{"formula": "Co4N", "sg": "Pm-3m", "case": "+2.4% uniaxial strain along [111], other dimensions held", "xc": "LDA", "electronic DOS in a window of about ±0.2 eV centered on the Fermi energy [states/eV per atom]": 1.404, "spin polarization near EF [%]": -74.67, "maximum local spin moment [Bohr magnetons]": 1.858, "experiment": "Co4N (Pm-3m): ordered moment = 1.48 μB (film, for Co, 300 K, XMCD)"}